First-principles data

Task: estimate the GLLB-SC result for Al3B5N8 [Pmm2].
Answer: theoretical energy gap 5.8 eV

Q: What does GW (G0W0 from LDA) give for ordered W0.5Mo0.5SSe [P-6m2] (at 6 GPa) (remark: doubtful)?
A: The theoretical energy gap is 0.8 eV.
In experiments on W0.5Mo0.5SSe (alloy, P63/mmc), the optical gap is 1.74 eV (nanostructure, UV-Vis absorbance).

Task: estimate the PBEsol result for ordered PdSi0.25Ge0.75 [Pm].
Answer: theoretical energy gap 0.0 eV

Task: estimate the mBJ result for ordered In0.5Ga0.5As [P3m1] (on the lattice of InGaSb2).
Answer: theoretical energy gap 0.0 eV
As measured, In0.5Ga0.5As (alloy) has a band gap of 0.8 eV (polycrystal, 100 K, direct, n = 5e16 to 2.5e18 cm-3, photoconductivity).